Calculated properties

Formula, Space group, Case, Functional, Remark, Result, experiment
ordered Mg0.5Cd0.5Te, "P-4m2, no. 115", -, SevenNet-l3i5 (machine-learned potential), -, V/N 35.4 Å3/atom, -
BiMnMg, "F-43m, no. 216", -, PBEsol, -, density of states N(E) averaged over approximately EF ± 0.2 eV 0.861 states/eV per atom; mean Fermi speed 2.497 10⁵ m/s; spin polarisation of the electronic states near the Fermi level -78.47 %; max. atomic spin moment ms 3.358 Bohr magnetons; orientationally averaged unscreened plasma frequency 3.498 eV; orientation-averaged ρλ product 17.19 10⁻¹⁶ Ω m², -
Ge11C, "Cm, no. 8", -, PET-OMAD-S (machine-learned potential), without LO-TO splitting, top zone-centre optical mode 577 cm⁻¹, -
EuSrSiS4, P21/m, -, PBE+U, -, total magnetic moment per atom 1.00 μB per atom, -
ordered Ba0.5Sr0.5TiO3, "Fm-3m, no. 225", -, r2SCAN, -, V/N 12.4 Å3/atom, -
Al4NiRu, "R-3m, no. 166", -, PBEsol, -, density of states N(E) averaged over approximately EF ± 0.2 eV 0.550 states/eV per atom, -
ordered Ta0.5Nb1.5SiC3, "P3m1, no. 156", -, SCAN, -, density of states N(E) averaged over approximately EF ± 0.4 eV 0.332 states/eV per atom, -
VLi2Te2, "P-4m2, no. 115", -, r2SCAN, -, density of states N(E) averaged over approximately EF ± 0.2 eV 0.333 states/eV per atom; spin polarisation of the electronic states near the Fermi level 100 %; max. atomic spin moment ms 2.539 Bohr magnetons, -
Ag2CO3, "P-1, no. 2", with the lattice vectors of Na2CO3, revPBE+D3, -, reciprocal of the direction-averaged inverse hole effective mass 1.386 m₀, -
wurtzite CdTe, P63mc, at 1 GPa, WC, -, calculated min. direct gap 0.829 eV, "CdTe (P63mc): band gap = 1.47 eV (film, UV-Vis absorption)"
SbB2N3, P3m1, -, LDA, -, density of states N(E) averaged over approximately EF ± 0.4 eV 0.104 states/eV per atom, -
Sn3Ge2Si, "Cm, no. 8", "-3.6% [100] uniaxial strain, lateral dimensions fixed", r2SCAN, -, density of states N(E) averaged over approximately EF ± 0.2 eV 0.043 states/eV per atom; elastic strain energy 14.80 meV/atom; uniaxial stress σ (positive in tension) -4.614 GPa, -
Sb2Te3, -, "two-dimensional (2D) nanosheet, uniaxial strain εyy = +4%, y in-plane and ⊥ shortest lattice vector", PET-OMAD-S (machine-learned potential), -, elastic strain energy 2.487 meV/atom; 2D uniaxial stress σ (positive in tension) 0.432 N/m, -
SnCSi2O8, "C2, no. 5", +3% equibiaxial strain in (010), CHGNet 0.3.0 (machine-learned potential), -, elastic strain energy 4.114 meV/atom; average in-plane stress (tensile positive) 1.677 GPa, -
hexagonal close-packed Al, -, -1% equibiaxial strain in (0001), rVV10, without LO-TO splitting, top zone-centre optical mode 298 cm⁻¹, -
ordered Hf0.5Zr0.5O2, "Pc, no. 7", +1% equibiaxial strain in (001), PET-OMat-S (machine-learned potential), -, V/N 11.6 Å3/atom, -
Mo2TaC3, "P-6m2, no. 187", uniaxially strained by -0.8% along [0001], PET-OMat-S (machine-learned potential), -, V/N 10.7 Å3/atom, -
rock-salt TiC, Fm-3m, -2% uniaxial strain along [001], PBEsol, -, min. optical phonon freq. at Γ (imag. as negative) 531.1 cm⁻¹, -
VAlLiP3, "Ama2, no. 40", -, PBEsol, -, heat of formation -0.27 eV atom⁻¹, -
β-tin Si, "I41/amd, no. 141", -, r2SCAN, -, longitudinal sound speed in the polycrystalline material 7.654 km s⁻¹; polycrystalline shear wave velocity 4.129 km s⁻¹; Debye temperature derived from elastic moduli 553.1 K, "Si (Fd-3m): longitudinal speed of sound = 9.05 km/s, transverse speed of sound = 5.84 km/s (approximate, anisotropic); Si (phase not stated): Debye temperature = 645 K (low temperature limit)"
ordered PbZr0.5Ti0.5O3, "P4mm, no. 99", -, mBJ, -, calculated min. direct gap 3.633 eV, -
Ti3SnPb2O9, "P-3m1, no. 164", -, PBEsol, -, heat of formation -2.34 eV atom⁻¹, -
SbI3, "P63, no. 173", -, PET-OMat-S+D3(BJ) (machine-learned potential), -, min. optical phonon freq. at Γ (imag. as negative) 36.03 cm⁻¹, -
BaSi, "Cmcm, no. 63", -, PET-OMat-S (machine-learned potential), -, V/N 32.0 Å3/atom, volume = 30.97 Å³/atom (diffraction)
ordered ZnS0.4Se0.2Te0.4, "C2221, no. 20", -, Stillinger-Weber (force field), -, bulk modulus K 82 GPa, -
SnSrBr2I2, "R3m, no. 160", -, PBE, -, calculated E_gap 2.02 eV, -
ordered Pt2Si0.25Ge0.75, "P-6m2, no. 187", -, SevenNet-l3i5 (machine-learned potential), doubtful: it relaxed to a cell whose proportions differ from the given one's by over 8%, V/N 15.7 Å3/atom, -
LiAsO3, "R3m, no. 160", -, SevenNet-l3i5+D3(BJ) (machine-learned potential), doubtful: it relaxed to a cell whose proportions differ from the given one's by over 8%, min. optical phonon freq. at Γ (imag. as negative) -51.35 cm⁻¹, -
Li2H2SbCl, "Pm, no. 6", at a pressure of 7.5 GPa, PBE, -, density 3.673 g/cm³; mean nearest-neighbour (NN) spacing 1.930 Å; volume change -31.60 %, -
BaSrHf2O6, P4/mmm, +1.5% biaxial strain in the (110) plane, PBEsol, -, calculated min. direct gap 3.643 eV, -
CaSO4, "F-43m, no. 216", -, r2SCAN, -, CBM effective mass 0.71 m₀, -
Zr4SiC, "Imma, no. 74", -, PBEsol, -, V/N 19.5 Å3/atom, -